First-principles data

1. Gd1 La1 Pd4 (F-43m), +2% (001) biaxial strain: r2SCAN (remark: doubtful) N(E) within ~0.2 eV of EF 0.327 states/eV per atom, spin polarization around the Fermi energy 9.90 %
2. CrFeB2 (Pmc21): r2SCAN N(E) within ~0.2 eV of EF 0.323 states/eV per atom, spin polarization around the Fermi energy 22.77 %, max. atomic spin moment ms 2.164 Bohr magnetons
3. Cd5In3 (P3m1): PBE N(E) within ~0.2 eV of EF 0.396 states/eV per atom
4. Nd1 O1 (Fm-3m): PBE (remark: doubtful) N(E) within ~0.2 eV of EF 1.351 states/eV per atom, spin polarization around the Fermi energy 80.63 %
5. P1 Sn2 (I4_1/amd): PBE N(E) within ~0.2 eV of EF 0.368 states/eV per atom
6. Ni1 Pd1 (R-3m): revTPSS N(E) within ~0.2 eV of EF 1.308 states/eV per atom, mean magnitude of the group velocity on the Fermi surface 3.220 10⁵ m/s, spin polarization around the Fermi energy -74.28 %, max. atomic spin moment ms 0.825 Bohr magnetons
7. Co4 Nb2 Ta1 Ti1 (Amm2), keeping the TiTaNb2Ru4 lattice: PBEsol N(E) within ~0.2 eV of EF 1.224 states/eV per atom, spin polarization around the Fermi energy -11.55 %, max. atomic spin moment ms 0.576 Bohr magnetons
8. C1 La3 Pb1 (Pm-3m): PBE N(E) within ~0.2 eV of EF 0.538 states/eV per atom, GH 38.91 GPa, Young's modulus (Voigt–Reuss–Hill average) 96.08 GPa, elastic constant C11 119.9 GPa, elastic constant C12 30.59 GPa, elastic constant C44 35.48 GPa
9. perovskite EuTiO3 (Pm-3m), +2% strain applied along the [110] axis: PBE (remark: doubtful) N(E) within ~0.2 eV of EF 0.787 states/eV per atom, spin polarization around the Fermi energy 73.74 %
10. Ni (Fm-3m): SCAN N(E) within ~0.2 eV of EF 1.143 states/eV per atom, mean magnitude of the group velocity on the Fermi surface 3.741 10⁵ m/s, spin polarization around the Fermi energy -75.69 %, max. atomic spin moment ms 0.895 Bohr magnetons; vs measured: ordered moment = 0.62 μB (for Ni, neutron scattering)
11. Hg2 Mn3 O5 (I4/mmm): PBEsol N(E) within ~0.2 eV of EF 0.381 states/eV per atom, spin polarization around the Fermi energy 23.75 %
12. NiZnInBi (P3m1), +0.5% biaxial strain in the (0001) plane: LDA N(E) within ~0.2 eV of EF 0.382 states/eV per atom, mean magnitude of the group velocity on the Fermi surface 8.228 10⁵ m/s, strain-induced change in total energy 0.431 meV/atom, mean in-plane stress σ∥ (positive = tensile) 0.754 GPa